DFT results

[r²SCAN] tetragonal SrLaAlO4 (I4mm): volume per atom = 12.7 Å³ per atom
[r²SCAN] cubic HfFe (Pm-3m): net magnetic moment μ = 0.00 Bohr magnetons per atom
[PBEsol+DMFT at 600 K, paramagnetic] tetragonal Sr2TiReO6 (P4/m), double counting: following, kelvin: 600: paramagnetic DMFT band gap = 0.0 eV, m*/m_band (DMFT) = 1.0, coefficient of the T-linear electronic heat capacity per formula unit in DMFT = 9.0 mJ/(mol K²), max. long-lived local moment m_z (DMFT, PM phase) = 0.0 Bohr magnetons, maximum DMFT instantaneous local moment √⟨m_z²⟩ = 1.20 Bohr magnetons
[r²SCAN] orthorhombic Pa2MnSi5 (Amm2): theoretical electronic band gap = 0.00 eV
[r²SCAN+U] NiFeO(AsO4) (P4122): volume per atom = 11.8 Å³ per atom
[r²SCAN+rVV10] hexagonal BaTaSe3 (P63/mmc): volume per atom = 26.1 Å³ per atom
[r²SCAN+D3] rhombohedral Br (R-3m): volume per atom = 27.2 Å³ per atom [experimental value: Br (Cmce): volume 31.89 Å³/atom (5 K, diffraction)]
[a learned potential, on a structure that the potential relaxed and DFT didn't] cubic LiRh2Bi (Fm-3m): volume of the MLFF-optimized structure without DFT optimization = 15.17 Å³ per atom, energy of formation ΔE_f from a machine-learned interatomic potential at the geometry optimized with that potential rather than DFT = -0.287 eV/atom, energy relative to competing phases from a machine-learning potential, on a geometry optimized with the potential but not with DFT = -2 meV atom⁻¹